Simulation summary

B2 RuV (Pm-3m), (001) in-plane biaxial strain of +1%; DFT (LDA); mean atomic volume: 13 Å3/atom; vs lab value: unstrained RuV (Pm-3m): volume = 13.50 Å³/atom (diffraction)
Bi<sub>2</sub>GeSeTe<sub>3</sub> (R3m); r2SCAN+rVV10 (remark: doubtful: it includes the strain energy of another functional's geometry); ΔE<sub>f</sub>: 0.0 eV per atom
Cd2CuO3 (Immm); MACE-MPA-0 (machine-learned potential); mean atomic volume: 13 Å3/atom
C14 Fe<sub>2</sub>Sc, biaxially strained by -3% in the (10-10) plane, cell otherwise fixed; DFT-PBEsol; average nearest-neighbor distance: 2.470 angstrom; shortest Fe nearest-neighbour distance: 2.300 angstrom; d<sub>max</sub> from Fe to its first coordination shell: 2.429 angstrom